Simulation summary

Cd2ZnS3 [P3m1] / PBE+D3 / volume 23.2 Å³ per atom
NiK3Rb3O4 [P63mc, no. 186] / PBE+U / volume 20.8 Å³ per atom
Sn2GeSiO8 [Pmmm, no. 47] / rigid-ion Morse (force field) / volume 10.4 Å³ per atom
Cu [Fm-3m] / rev-vdW-DF2 / volume 11.7 Å³ per atom [experiment: volume 11.79 Å³/atom (293 K, diffraction)]
In5NAs4 [R3m, no. 160] / PBEsol / volume 25.5 Å³ per atom
trigonal Se [P3221, no. 154], uniaxial strain ∥ [11-20]: -1.5% / r²SCAN+D3(BJ) / volume 26.8 Å³ per atom [experiment: unstrained Se (P3121): volume 26.10 Å³/atom (diffraction)]
RuCuAl4 [Cmmm], -0.5% biaxial strain in the (100) plane / PBEsol / volume 13.8 Å³ per atom
dibasic lead sulfate (Pb3SO6) [P21/m, no. 11] / rev-vdW-DF2 / volume 16.5 Å³ per atom [experiment: volume 16.23 Å³/atom (diffraction)]
AlGaSc2O6 [Cm, no. 8] / PBEsol / volume 10.9 Å³ per atom
SnSb [P63/mmc, no. 194] / PET-OMAD-S (machine-learned potential) / volume 28.5 Å³ per atom [experiment: SnSb (Fm-3m): volume 28.79 Å³/atom (diffraction)]
calcite-type GaBO3 / SevenNet-l3i5 (machine-learned potential) / volume 8.9 Å³ per atom [experiment: volume 8.53 Å³/atom (100 K, diffraction)]
VWO4 [Cmmm, no. 65], -1% isotropic strain within the (001) plane / PBE / volume 10.5 Å³ per atom
Ag2Ba2PSb [P-6m2, no. 187] / PBEsol / volume 27.8 Å³ per atom
AuInS3 [C2/c, no. 15], +2.4% isotropic strain within the (100) plane / PET-OMAD-S (machine-learned potential) / volume 21.9 Å³ per atom
TlNiSb2 [P-4m2] / vdW-DF-cx / volume 29.4 Å³ per atom
InGaZnO4 [R3m], -4.5% uniaxial strain along [0001] / LDA / volume 11.1 Å³ per atom
Hf2SrPbO6 [P4/mmm, no. 123] / PBEsol / volume 14.0 Å³ per atom
Nb2PbBaO6 [P4/mmm, no. 123], P4/mmm-type order, 33% pairs of dissimilar atoms / r2SCAN / volume 13.6 Å³ per atom
RuO2 [P42/mnm], +2.4% biaxial strain in the (001) plane / PBEsol / volume 10.6 Å³ per atom [experiment: unstrained RuO2 (P42/mnm): volume 10.46 Å³/atom (diffraction)]
AlB5As6 [Pm, no. 6], +3% isotropic strain within the (100) plane / rev-vdW-DF2 / volume 16.1 Å³ per atom
Zr4In2BO [P-3m1] / PBEsol / volume 18.2 Å³ per atom
NbLaO4 [P-4m2, no. 115] / r2SCAN / volume 12.6 Å³ per atom [experiment: NbLaO4 (C2/c): volume 13.85 Å³/atom (diffraction)]
La2Rh2Li [P4/mbm] / r2SCAN / volume 23.1 Å³ per atom
Pb3C2Ge [I-4m2, no. 119] / PET-MAD-S 1.6 (machine-learned potential) / volume 21.5 Å³ per atom